First-principles data

SevenNet-0 (machine-learned potential) gives AlNbO₄ (aluminum niobium oxide) in P-4m2, tetragonal a formation energy of -2.5 eV/atom. DFT (PBE) predicts that Cs2FI in R-3m has a density of 4.083 g/cm³, a mean distance to the nearest neighbour of 3.351 Å, a lattice constant a of 4.812 Å, a lattice constant c of 25.05 Å and a mean distance from the I site to its 6 nearest neighbours of 3.791 Å. DFT (PBEsol) gives RuCo₂TiSi₄ (ruthenium cobalt titanium silicide) in R-3m, rhombohedral (on the lattice of RuCo2NiSi4) a density of states within about 0.2 eV of the Fermi level of 0.662 states/eV per atom. r²SCAN+rVV10 gives ordered InP₀.₇₅As₀.₂₅ in Amm2, orthorhombic (remark: doubtful: it includes the strain energy of another functional's geometry) a formation energy of -0.3 eV/atom. rSCAN predicts that cubic perovskite AlO₃Y in Pm-3m, cubic has an electron effective mass of 0.47 m_e. PBE+U gives Sr₆Cr₅PtO₁₈ (strontium chromium platinum oxide) in P3m1, trigonal a magnetic moment of 0.1 μB/atom. GFN1-xTB (tight binding) predicts that In3P2As in Imm2 has an elastic Debye temperature of 227.6 K. MS2 gives AlB2N3 in Cm (+2.4% biaxial strain in the (001) plane, other dimensions held) an electron effective mass of 1.50 m_e. DFT (PBEsol) predicts that Mo₄MnFeB₄ (molybdenum manganese iron boride) in P4/m, tetragonal (+2% biaxial strain in the (001) plane) has a density of states within about 0.2 eV of the Fermi level of 0.493 states/eV per atom, a spin polarisation near the Fermi level of -16.64 %, a largest spin moment on one atom of 1.924 μB, an energy relative to the unstrained cell of 12.69 meV/atom and a mean in-plane stress, positive in tension of 9.751 GPa. DFT (PBEsol) predicts that B2 AlNi (-2% uniaxial strain along [111]) has a lowest optical phonon at the zone centre (negative if imaginary) of 298.7 cm⁻¹. GFN1-xTB (tight binding) predicts that WTi2V2C5 in R3m (+2.4% biaxial strain in the (0001) plane, other dimensions held) has an energy relative to the unstrained cell of 21.15 meV/atom and a mean in-plane stress, positive in tension of 14.04 GPa. SevenNet-l3i5 (machine-learned potential) gives PbCdSe2 in R-3m an elastic constant C44 of 24.88 GPa, a Poisson's ratio (Hill average) of 0.340, a longitudinal speed of sound in a polycrystal of 3.405 km/s, a transverse speed of sound in a polycrystal of 1.678 km/s and an elastic Debye temperature of 187.8 K. GLLB-SC predicts that ordered In₀.₂₅Ga₀.₇₅P₀.₅As₀.₅ in Pmm2, orthorhombic (-0.5% biaxial strain in the (001) plane) has an electron effective mass of 0.08 m_e. DFT (r2SCAN) gives Sb in I4₁/amd, tetragonal a volume of 29 Å³/atom. Measurements on Sb (R-3m) find a volume of 30.21 Å³/atom (299 K, diffraction). PBE+SOC predicts that CsCl-type RhIn in Pm-3m has a density of states within about 0.2 eV of the Fermi level of 0.573 states/eV per atom and a mean Fermi velocity of 3.763 10⁵ m/s. GFN1-xTB (tight binding) predicts that Ge3C in R3m (at 12 GPa) has a volume of 17 Å³/atom. PBE+D3(BJ) predicts that SSeSn in Cm, monoclinic (-1% biaxial strain in the (001) plane) has a volume of 24 Å³/atom. DFT-LDA predicts that CoNiSi₂ (cobalt nickel silicide) in Pmn2₁, orthorhombic (+2% biaxial strain in the (001) plane, other dimensions held) has a density of states within about 0.2 eV of the Fermi level of 0.343 states/eV per atom, an energy relative to the unstrained cell of 13.35 meV/atom and a mean in-plane stress, positive in tension of 8.901 GPa. DFT (r2SCAN) gives GeSi5N8 in Pm (-1% biaxial strain in the (001) plane) a longest distance from N to its first shell of neighbours of 1.824 Å and a strain normal to the (001) plane of 0.687 %. MACE-MPA-0 (machine-learned potential) gives beta-O₇Si₂Y₂ a lowest optical phonon at the zone centre (negative if imaginary) of 111.8 cm⁻¹. DFT (PBEsol) gives Ba2NbTiO6 in P4/mmm (+1% biaxial strain in the (110) plane) a density of states within about 0.2 eV of the Fermi level of 0.203 states/eV per atom, an energy relative to the unstrained cell of 2.644 meV/atom and a mean in-plane stress, positive in tension of 3.391 GPa. DFT (PBE) gives double perovskite Ca₃O₆W (+0.8% biaxial strain in the (001) plane) a lattice constant a of 5.627 Å, a lattice constant b of 5.912 Å, a lattice constant c of 9.779 Å, a density of 4.968 g/cm³, a mean distance to the nearest neighbour of 2.063 Å and a shortest distance from O to its first shell of neighbours of 1.940 Å. Measurements on Ca3O6W (P21/c) find a = 5.54, b = 5.79 Å (powder XRD, on the paper's own axes). rev-vdW-DF2 predicts that NbWTe₄ (niobium tungsten telluride) in P-6m2, hexagonal has a formation energy of -0.2 eV/atom. DFT (PBE) gives intermetallic Nb₃Pb in Pm-3n, cubic (on the lattice of Nb3Al) (remark: doubtful: the average over energy may be far from the value at the Fermi level itself, and can even change the other way) a density of states within about 0.2 eV of the Fermi level of 1.275 states/eV per atom. PET-OMAD-S (machine-learned potential) predicts that ZnIn₂Se₄ (zinc indium selenide) in I-4, tetragonal (+2% biaxial strain in the (001) plane, other dimensions held) has an energy relative to the unstrained cell of 4.577 meV/atom and a mean in-plane stress, positive in tension of 1.316 GPa. DFT (PBE) gives full-Heusler Co₂MnSi an elastic Debye temperature of 569.0 K. In the lab, it shows a Debye temperature of 520 K (calorimetric, low-temperature specific heat). DFT (PBE) gives B₂NP in P-4m2, tetragonal a volume of 9 Å³/atom. DFT (PBEsol) predicts that B1 CNb has a density of states within about 0.2 eV of the Fermi level of 0.368 states/eV per atom, a mean Fermi velocity of 8.033 10⁵ m/s, a shear modulus (Hill average) of 214.6 GPa, a Young's modulus (Hill average) of 526.4 GPa, an elastic constant C11 of 706.1 GPa and an elastic constant C12 of 127.9 GPa. Experimentally, it has a shear modulus of 182 GPa, a Young's modulus of 580 GPa, a C11 of 620 GPa (rock salt, single crystal) and a C12 of 200 GPa (rock salt, single crystal). DFT-LDA gives ordered Hf₀.₅Ti₀.₅Se₂ in Cmmm, orthorhombic (at 6 GPa) a density of states within about 0.2 eV of the Fermi level of 0.170 states/eV per atom. MACE-MPA-0 (machine-learned potential) predicts that Cd₆S₂Se₃Te in P31m, trigonal (+2.4% uniaxial strain along [0001], other dimensions held) has an energy relative to the unstrained cell of 3.792 meV/atom and a uniaxial stress, positive in tension of 1.681 GPa. SCAN gives LuInGa₂O₆ (lutetium indium gallium oxide) in R3, rhombohedral (+1.6% biaxial strain in the (0001) plane) (remark: doubtful) a hole mass (harmonic mean over directions) of 2.148 m_e. GFN1-xTB (tight binding) gives Pb₃Se₂Te in P-3m1, trigonal (-1.5% biaxial strain in the (0001) plane) (remark: without LO-TO splitting) a highest zone-center phonon of 190 cm-1.